Simulation summary

| Compound | Symmetry | Case | Method | Remark | Result | experiment |
|---|---|---|---|---|---|---|
| RuHfCa₂O₆ | I4/m | - | PBE+rVV10L | - | net magnetization 0.2 Bohr magnetons per atom | - |
| ordered Cs₀.₅Rb₀.₅Cl₀.₇₅Br₀.₂₅ | Pmm2 | neutral interstitial lithium, under +0.8% of biaxial strain in the (100) plane ({110} on the underlying tetragonal axes), 32-atom cell, from the pure elements | DFT (r2SCAN) | doubtful: it includes the strain energy of another functional's geometry | defect formation energy 2.2 eV | - |
| TiSi₄C₅ | R3m | - | GFN1-xTB (tight binding) | - | V/N 11 Å3/atom | - |
| (010)-oriented CoAs₂ surface | P2₁/c | 5.8 Å film | r2SCAN+rVV10 | doubtful: it includes the strain energy of another functional's geometry | surface energy per unit area 1.5 J/m^2 | - |
| (111)-oriented Ba₂Si surface | Fm3̄m | 9.3 Å film | DFT (PBEsol) | - | E_vac − E_VBM 2.1 eV | - |
| (010)-oriented ordered ZnS₀.₇₅Se₀.₂₅ surface | Cm | 5.9 Å film | r2SCAN+rVV10 | - | electron affinity χ 3.5 eV | - |
| (101̄0)-oriented Mo₃TaN₄ surface | P3̄m1 | 9.9 Å film | WC | doubtful: it includes the strain energy of another functional's geometry | surface energy per unit area 2.4 J/m^2 | - |
| In₂Al₇Ni₆ | R3 | - | DFT (PBEsol) | - | density of states N(E) averaged over approximately E_F ± 0.4 eV 0.300 states/eV per atom | - |
| (100)-oriented CoTiSi surface | Pnma | 12.2 Å film | DFT (PBEsol) | - | WF 4.9 eV | - |
| Ga6Se5S | - | As substituting for Se (site 5 of 5) in a sheet, 1 in 15 | DFT (PBE) | - | electron affinity χ 5.4 eV | - |
| Mg3Sb2 | P-3m1 | neutral Mg vacancy (7-fold site), under -1.5% of biaxial strain in the (0001) plane, 45-atom cell, Mg-rich | PET-OMAD-S (machine-learned potential) | - | defect formation energy 1.5 eV | - |
| PbAg | Pm3̄m | - | DFT (PBE) | without LO-TO splitting | highest optical phonon frequency at Γ 73 cm-1 | - |
| Sb2POCl | P4/nmm | (100) surface, 3.9 Å film | DFT (PBE) | - | E_vac − E_VBM 4.9 eV | - |
| CsK₃Ag₂SbBi | Pm | - | PET-MAD-S 1.6 (machine-learned potential) | - | bulk modulus B 17 GPa | - |
| ordered HgTe₀.₇₅Se₀.₂₅ | P4̄3m | - | r2SCANh | - | calculated E_gap 0.3 eV | - |
| ordered BiSbSe₀.₅STe₁.₅ | - | ultrathin sheet | MACE-MPA-0+D3(BJ) (machine-learned potential) | - | highest Gamma-point phonon wavenumber of the calculated cell 243.4 cm-1; mixing enthalpy ΔH_mix with respect to Bi₂Sb₂Se₃Te₃ and Bi₂Sb₂S₃Te₃ in the same 2D structure -3.496 meV/atom | - |
| MoSSe | P6̄m2 | neutral missing selenium atom, 24-atom cell, from the pure elements | optB88-vdW | doubtful: it includes the strain energy of another functional's geometry | defect formation energy 2.4 eV | - |
| ZrSSe | P3m1 | ultrathin sheet, 3 layers | DFT-LDA | - | calculated E_g (direct) 1.112 eV | - |
| (112̄0)-oriented Nb₂TaHfN₄ surface | P3m1 | 6.0 Å film | DFT (r2SCAN) | - | density of states N(E) averaged over approximately E_F ± 0.2 eV 0.535 states/eV per atom | - |
| ordered Ta₀.₇₅Nb₀.₂₅NO | Cm | neutral missing nitrogen atom (next to 2 Ta), 36-atom cell, from the pure elements | MACE-MPA-0 (machine-learned potential) | - | defect formation energy 2.4 eV | - |
| (100)-oriented ThHfSi₂O₈ surface | I4̄m2 | 6.9 Å film | hybrid DFT (HSE06) | - | calculated E_g (direct) 5.773 eV | - |
| GaFe₂N | P2₁ | - | DFT (PBE) | doubtful: it includes the strain energy of another functional's geometry | formation energy per atom 0.1 eV per atom | - |
| MnTe | P6₃/mmc | - | r2SCAN+rVV10 | not the ground state | density of states N(E) averaged over approximately E_F ± 0.4 eV 0.477 states/eV per atom; near-E_F spin polarization 16.06 %; largest single-site spin moment (m_max) 4.007 μB | ordered moment 4.62 μB (for Mn, at 2 K, by neutron diffraction, on a single crystal) |
| (001)-oriented ordered Zr₀.₅Ti₀.₅O₂ surface | P2/c | 7.6 Å film | WC | - | electron affinity χ 3.5 eV | - |